CaZr(BO3)2 (space group R-3c) by r2SCAN → ρ_calc 3.61 g cm⁻³, E_coh 6.88 eV atom⁻¹
platinum aluminum boride Pt₁₅Al₄B (space group P4mm, no. 99) by r2SCAN → net magnetic moment μ 0.00 μ_B/atom
α-GeSe (space group Pnma) by rev-vdW-DF2 → computed bandgap 0.66 eV [measured: band gap 1.08 eV (powder, optical reflectance)]
Cs2IBr (space group R-3m) by HSE06 → computed Eg^dir 4.86 eV, ρ_calc 3.57 g cm⁻³, decomposition energy ΔEd (compound minus competing phases) 4 meV atom⁻¹
Cs-Au-Ga compound Cs₃Au₄Ga (space group Pmmn, no. 59) by r2SCAN → net magnetic moment μ 0.00 μ_B/atom
FeO(OH) (space group P212121) by r²SCAN+U → formation energy from the elements -1.35 eV atom⁻¹ [measured: FeO(OH) (Pnma): formation enthalpy -560.8 kJ/mol (powder, 298.15 K, acid-solution calorimetry)]
potassium copper mercury iodide K₂CuHgI₅ (space group Fmm2, no. 42) by PBEsol → formation energy from the elements -0.71 eV atom⁻¹
Ti-Co-Zn-Al compound TiCoZnAl₄ (space group P4/mmm, no. 123) by r2SCAN → ρ_calc 4.50 g cm⁻³, decomposition energy ΔEd (compound minus competing phases) 2 meV atom⁻¹, E_coh 4.03 eV atom⁻¹, DOS(EF) 0.38 per eV per atom
silver indium iodide AgInI₂ (space group I4/mcm, no. 140) by HSE06 → computed Eg^dir 1.09 eV
PbMn₂GeO₆ (space group R3, no. 146) by r²SCAN+rVV10 → ρ_calc 7.07 g cm⁻³, decomposition energy ΔEd (compound minus competing phases) 105 meV atom⁻¹, E_coh 4.92 eV atom⁻¹
Sc₃TiAs₂S₂ (space group P4/mmm, no. 123) by r2SCAN → formation energy from the elements -1.69 eV atom⁻¹
rhodium vanadium germanide Rh₂VGe (space group I4/mmm, no. 139) by r2SCAN → ρ_calc 10.02 g cm⁻³, E_coh 5.39 eV atom⁻¹, DOS(EF) 0.757 per eV per atom